First-principles data

Mo3WO12 (No. 8), +2% isotropic strain within the (001) plane by G0W0+BSE => exciton binding energy (lowest direct state) 0.738 eV, refractive index at 589 nm including excitonic effects 2.340
ZrVNbSb (No. 139) by DFT (PBEsol) => bulk modulus K 141 GPa
ZnTe (F-43m), +2.4% shear strain between [110] and [001] by r2SCAN meta-GGA => effective mass of electrons 0.11 m0; vs expt.: unstrained ZnTe (F-43m): electron mass 0.13 m_e
Mg5FeS6 (No. 12) by optB88-vdW => density of states N(E) averaged over approximately E_F ± 0.4 eV 0.341 states/eV per atom, spin polarization P close to the Fermi level -98.61 %, largest atomic spin magnetic moment 3.354 Bohr magnetons